First-principles data

## 2H-MoSe2 (space group P63/mmc), neutral Mo-on-Se antisite, under +3.6% of biaxial strain in the (0001) plane, 24-atom cell
rev-vdW-DF2 results
remark: doubtful
total spin magnetic moment of the cell: 2.002 μ_B

## O4SiTi (space group I-4), neutral titanium-site vacancy (V_Ti), simulation box of 24 atoms
DFT-PBE results
mean radial displacement of the defect's first coordination shell (positive outward): 0.156 Å
max. displacement of host atoms: 0.533 Å

## HfSi (space group P63/mmc), (10-10)-oriented surface, 12.8-Å-thick slab
DFT-PBEsol results
specific surface energy: 1.5 J/m²

## stishovite (O2Si) (space group P42/mnm), (001)-oriented surface, 8.1-Å-thick slab
HSE06@PBE results
IP: 8.3 eV
measured: O2Si (amorphous): ionisation energy 9.4 eV

## rock-salt AgCl (space group Fm-3m), (110)-oriented surface, 9.6-Å-thick slab
DFT-PBEsol results
EA: 4.7 eV
measured: AgCl (Fm-3m): electron affinity 3 eV

## Nb2SSe7W2 (space group Pm), arsenic substituting for selenium (As_Se) (site 7 of 7), sublattice concentration 1/14
DFT (r2SCAN) results
density of states within about 0.4 eV of the Fermi energy: 0.402 states/eV per atom

## AgAuSb (space group P4/nmm), nickel substituting for silver (Ni_Ag), sublattice concentration 1/8
DFT-PBEsol results
ΔE_sub: 0.1 eV

## Si8Ge6SnC (space group Cm)
DFT-PBEsol results
E_f: 0.2 eV/atom

## C3HfNbTa (space group I4mm), (110)-oriented surface, 6.8-Å-thick slab
DFT-PBE results
vacuum work function: 3.4 eV

## phenacite-type Ge3N4, (0001)-oriented surface, 4.6-Å-thick slab
DFT-PBEsol results
EA: 5.7 eV

## 4H-ZnS (space group P63mc), (10-10) surface, 6.7 Å film
PBEsol+D3 results
calculated lowest direct bandgap: 2.404 eV
measured: bulk ZnS (4H, P63mc): band gap 3.85 eV

## ORb (space group Immm)
HSE06@PBE results
calculated band gap: 3.5 eV

## AuCuIn2 (space group P-3m1)
r2SCAN+D3(BJ)-ATM+SOC results
density of states within about 0.4 eV of the Fermi energy: 0.394 states/eV per atom

## Mg2ZnCdW4O16 (space group C2)
DFT-PBEsol results
directionally averaged hole effective mass (harmonic mean): 2.314 m_e
energy relative to the composition-weighted average of MgZnW2O8 and MgCdW2O8 in their P2 forms: 3.973 meV atom⁻¹

## AsGaIn2Sb2 (space group Imm2), (010)-oriented surface, 13.5-Å-thick slab
DFT-PBE results
mean NN distance: 2.668 Å
distance between the top and bottom atomic planes of the slab: 11.64 Å
minimum distance between any two atoms: 2.615 Å

## ordered Ga0.5Al0.5Bi (space group P3m1), neutral bismuth antisite on the gallium site (Bi_Ga), simulation box of 36 atoms
DFT-PBEsol results
density of states within about 0.4 eV of the Fermi energy: 0.138 states/eV per atom

## C2GePb3 (space group P3m1), neutral germanium-site vacancy (V_Ge), simulation box of 24 atoms
DFT (r2SCAN) results
density of states within about 0.4 eV of the Fermi energy: 0.237 states/eV per atom

## GeSeSnTe (space group R3m), (11-20)-oriented surface, 4.2-Å-thick slab
HSE06@PBE results
IP: 5.2 eV

## InS (space group C2/m), atomically thin sheet, 2L
DFT (LDA) results
calculated band gap: 1.8 eV
measured: bulk InS (orthorhombic, Pnnm): band gap 2.11 eV (single crystal, 10 K, optical absorption)

## CdO (space group Fm-3m), (110)-oriented surface, 5.0-Å-thick slab
DFT-PBEsol results
vacuum work function: 4.9 eV

## BiSbSe2Te (space group R3m), atomically thin sheet, 2L
hybrid DFT (HSE06) results
remark: doubtful
IP: 5.5 eV

## Mn3Ir (space group P63/mmc), (0001) surface, 4.0 Å film
vdW-DF-cx results
remark: doubtful: it includes the strain energy of another functional's geometry
specific surface energy: 3.1 J/m²

## Mg2Pb, film, in (110) orientation,, around 10 angstroms thick, outermost lead swapped out for tin
HSE03 results
IP: 3.7 eV

## AlIn2PSb2 (space group Cm)
PET-OMAD-S (machine-learned potential) results
lowest zone-centre optic mode frequency (negative when imaginary): 46.38 1/cm

## AlLiS2 (space group R3m)
DFT-PBE results
incompressibility: 39 GPa

## ordered Sn0.1Si0.9 (space group I-4m2)
AM05 results
calculated largest gap near E_F: 0.221 eV
calculated electronic gap between occupied and empty levels: 0.221 eV

## CTe2Ti2 (space group I4/mmm)
rVV10 results
E_f: -0.4 eV/atom

## Fe5Mn (space group C2/m)
DFT-PBEsol results
density of states within about 0.2 eV of the Fermi energy: 1.114 states/eV per atom
degree of spin polarisation around E_F: 49.94 %
highest spin moment of any atom: 2.096 μ_B

## K2P3Pb (space group R-3m)
DFT-PBE results
remark: doubtful: the cell and its end members may not have kept one structure
energy relative to the composition-weighted average of KPb2 and KP2 in their Fd-3m forms: -13.68 meV atom⁻¹

## Al3NiPt, film, in (11-20) orientation,, around 8 angstroms thick, outermost aluminum swapped out for ruthenium
DFT (r2SCAN) results
density of states within about 0.2 eV of the Fermi energy: 0.560 states/eV per atom
degree of spin polarisation around E_F: 2.41 %
highest spin moment of any atom: 0.621 μ_B

## Nb2SSeTe2, atomically thin sheet
DFT-PBEsol results
lattice constant a: 3.430 Å
cell length b: 6.024 Å
mean NN distance: 2.566 Å
geometric thickness (center to center of the outermost atoms): 3.937 Å
avg. distance from Se to its 3 NNs: 2.582 Å
avg. distance from Te to its 3 NNs: 2.805 Å

## ordered Cs0.5Rb0.5O (space group Imm2), neutral rubidium-site vacancy (V_Rb), simulation box of 32 atoms
RPBE results
highest spin moment of any atom: 0.097 μ_B